| compound | symmetry | case | measured | functional | remark | result |
|---|---|---|---|---|---|---|
| trigonal SrSbAsO₆ | P312 | Fᵢ⁰ defect, cell size N_atoms = 27 | - | DD-r²SCANH | - | computed widest gap near the Fermi level 4.292 eV; computed gap between filled and empty levels 4.292 eV; net spin moment of the cell 1 μB; largest spin moment on one atom 0.585 μB |
| orthorhombic Ag₂ZnSiS₄ | Pmn2₁ | - | Ag2ZnSiS4 (monoclinic, Pc): band gap = 3.28 eV (direct) | HSE06 | - | computed widest gap near the Fermi level 2.510 eV; computed gap between filled and empty levels 2.510 eV |
| orthorhombic Cd₂SnO₄ | Pbam | Se(Cd) defect, 1 out of 8 | - | DD-RSH-CAM | - | computed widest gap near the Fermi level 1.806 eV |
| melilite-type Sr₂CoGe₂O₇ | - | V(O)⁰ defect (next to 1 Co and 1 Ge), cell size N_atoms = 48 | - | HSE06 | - | computed widest gap near the Fermi level 3.590 eV; computed gap between filled and empty levels 3.590 eV; net spin moment of the cell 12 μB; largest spin moment on one atom 2.613 μB |
| orthorhombic AlB₂P₃ | Pmm2 | V(B)⁰ defect (site 3 of 3), cell size N_atoms = 48 | - | HSE06 | - | computed widest gap near the Fermi level 0.694 eV; computed gap between filled and empty levels 0.000 eV |
| Ra2ZrO4 | I4/mmm | neutral Zr vacancy, 35-atom cell | - | M06-SX | - | computed widest gap near the Fermi level 2.544 eV; computed gap between filled and empty levels 0.000 eV; net spin moment of the cell 4 μB; largest spin moment on one atom 0.753 μB |
| triclinic K₂PbO₂ | P1̄ | F(O) defect (site 1 of 4), 1 out of 16 | - | GW (G₀W₀@r²SCAN) | doubtful | computed widest gap near the Fermi level 2.042 eV |
| monoclinic Sr₂Bi₂O₂S₃ | C2/m | P(O) defect, 1 out of 6 | - | ωB97X | - | computed widest gap near the Fermi level 5.732 eV; computed gap between filled and empty levels 5.732 eV; net spin moment of the cell 1 μB; largest spin moment on one atom 0.370 μB |
| monoclinic KNaNb₂O₆ | Pm | - | - | HSE06 | - | computed widest gap near the Fermi level 3.366 eV; computed gap between filled and empty levels 3.366 eV |
| tetragonal AgPbSeF | P4/nmm | Hᵢ⁰ defect, cell size N_atoms = 32 | - | SCAN+rVV10 | - | computed widest gap near the Fermi level 1.293 eV; computed gap between filled and empty levels 0.000 eV |
| KP | P212121 | Te substituting for P (6-fold site), 1 in 16 | - | HSE06 | - | computed widest gap near the Fermi level 1.059 eV; computed gap between filled and empty levels 1.059 eV; net spin moment of the cell 1 μB; largest spin moment on one atom 0.247 μB |
| monoclinic Bi₂S₃O₁₂ | C2/c | As(Bi) defect, 1 out of 4 | - | HSE06 | doubtful: the cell isn't fully relaxed | computed widest gap near the Fermi level 5.912 eV; computed gap between filled and empty levels 5.912 eV |
| Ba2ZrTiO6 | Fm-3m | La substituting for Zr, 1 in 4 | undoped Ba2ZrTiO6 (alloy, Pm-3m): band gap = 3.3 eV (diffuse reflectance) | HISS | - | computed widest gap near the Fermi level 3.927 eV; computed gap between filled and empty levels 0.000 eV; largest spin moment on one atom 0.206 μB |
| trigonal HgZn₂Se₃ | P3m1 | In(Zn) defect (site 4 of 4), 1 out of 12 | - | HSE06 | - | computed widest gap near the Fermi level 0.505 eV; computed gap between filled and empty levels 0.000 eV |
| Ag3HfF7 | Cm | - | - | DD-r²SCANH | - | computed widest gap near the Fermi level 5.354 eV; computed gap between filled and empty levels 5.354 eV |
| tetragonal Cs₃MnI₅ | I4/mcm | V(I)⁰ defect (next to 1 Mn), cell size N_atoms = 36 | - | PBEsol | - | computed widest gap near the Fermi level 1.879 eV; computed gap between filled and empty levels 0.018 eV |
| c-Zr₃N₄ | I4̄3d | - | band gap = 1.6 eV (cubic (c-Zr3N4)) | GAM | - | computed widest gap near the Fermi level 0.879 eV; computed gap between filled and empty levels 0.879 eV |
| rock-salt ZnO | Fm3̄m | Hf(Zn) defect, 1 out of 27 | undoped ZnO (hexagonal): band gap = 3.3 eV (4 K, direct) | PBEsol | - | computed widest gap near the Fermi level 0.797 eV; computed gap between filled and empty levels 0.000 eV |
| ilmenite-type CdSnO₃ | - | Ag(Sn) defect, Ag doping level: 25% | undoped CdSnO3 (ilmenite, R-3): band gap = 3.07 eV | HSE06 | - | computed widest gap near the Fermi level 1.484 eV; computed gap between filled and empty levels 1.484 eV; net spin moment of the cell 1 μB; largest spin moment on one atom 0.305 μB |
| rhombohedral Ca₃ZnMnO₆ | R3̄c | - | - | vdW-DF | not the ground state | computed widest gap near the Fermi level 1.726 eV; computed gap between filled and empty levels 1.726 eV |
| trigonal Ba₂SnTe₃ | P3̄m1 | V(Sn)⁰ defect, cell size N_atoms = 24 | - | r2SCAN | - | computed widest gap near the Fermi level 1.476 eV; computed gap between filled and empty levels 0.000 eV |
| orthorhombic Pb₈S₇Se | Cmmm | Se(S)⁰ defect (site 3 of 3), cell size N_atoms = 32 | - | r2SCAN | - | computed widest gap near the Fermi level 0.474 eV; computed gap between filled and empty levels 0.474 eV |
| cubic Nb₃Sb₂Te₅ | I4̄3m | Ti(Nb) defect, 1 out of 12 | - | HSE06 | doubtful: the cell isn't fully relaxed | computed widest gap near the Fermi level 1.086 eV; computed gap between filled and empty levels 0.000 eV |
| TiSi2C3 | Cm | neutral C interstitial, 48-atom cell | - | HSE06 | - | computed widest gap near the Fermi level 1.693 eV; computed gap between filled and empty levels 1.693 eV |